Calculated properties

ZnSc₂Sb in Amm2, no. 38 by HSE06 (remark: doubtful: it includes the strain energy of another functional's geometry) → heat of formation -0.70 eV atom⁻¹
LaPdGeC in P4/nmm by PBEsol → heat of formation -0.40 eV atom⁻¹
ScAlN2 in Pmn21 by PET-OMAD-S (machine-learned potential) → heat of formation -1.54 eV atom⁻¹
AgAlO2 in P63/mmc by LDA (remark: doubtful: it includes the strain energy of another functional's geometry) → heat of formation -2.26 eV atom⁻¹
PdLiKF₆ in P312, no. 149 by WC (remark: doubtful: it includes the strain energy of another functional's geometry) → heat of formation -2.13 eV atom⁻¹
GaMn₅ in Cmmm, no. 65 by N12 → heat of formation -0.14 eV atom⁻¹
AlB₂P₂Sb in P3m1, no. 156 by HSE06 (remark: doubtful: it includes the strain energy of another functional's geometry) → heat of formation -0.06 eV atom⁻¹
Al5N2As3 in R3m by LAK (remark: doubtful: it includes the strain energy of another functional's geometry) → heat of formation -0.49 eV atom⁻¹
NbV₃N₄ in Pmm2, no. 25 by PBEsol → heat of formation -1.31 eV atom⁻¹
SnCdAgCuSSe₃ in P1, no. 1 by LDA (remark: doubtful: it includes the strain energy of another functional's geometry) → heat of formation -0.31 eV atom⁻¹
SnGe₄C in P3m1, no. 156 by r²SCAN → heat of formation 0.54 eV atom⁻¹
ZrHfB₄ in P6/mmm, no. 191 by TPSS (remark: doubtful: it includes the strain energy of another functional's geometry) → heat of formation -1.07 eV atom⁻¹
inverse spinel Mg2TiO4 in Imma by r²SCAN → heat of formation -3.14 eV atom⁻¹ [experiment: Mg2TiO4 (alloy, Fd-3m): formation enthalpy -2163 kJ/mol (298 K, quoted from thermochemical tables)]
Ga₂In₂AsSb₃ in Pm, no. 6 by PBEsol → heat of formation -0.09 eV atom⁻¹
CsBrCl2 in R-3m by r²SCAN → heat of formation -1.32 eV atom⁻¹
Co₂WVZr₂Si₄ in C222, no. 21 by PBEsol → heat of formation -0.51 eV atom⁻¹
VMg₂As₃ in Cmc2₁, no. 36 by PET-OMAD-S (machine-learned potential) → heat of formation -0.16 eV atom⁻¹
SrMg2La in P4/mmm by r²SCAN → heat of formation -0.08 eV atom⁻¹
SnGeSc2S5 in R3m by vdW-DF3-opt1 → heat of formation -1.32 eV atom⁻¹
Fe4AlGaB4 in C2/m by LDA (remark: doubtful: it includes the strain energy of another functional's geometry) → heat of formation -0.35 eV atom⁻¹
GaPtV₆ in Pm3̄, no. 200 by PET-OMat-S (machine-learned potential) → heat of formation -0.33 eV atom⁻¹
V₆CN₅ in P3̄m1, no. 164 by mBEEF → heat of formation -0.94 eV atom⁻¹
Li₄Ge₄As₃P in R3m, no. 160 by r2SCAN+D3(BJ) (remark: doubtful: it includes the strain energy of another functional's geometry) → heat of formation -0.36 eV atom⁻¹
ZnRhPtSc in I4̄m2, no. 119 by HSE06 → heat of formation -1.08 eV atom⁻¹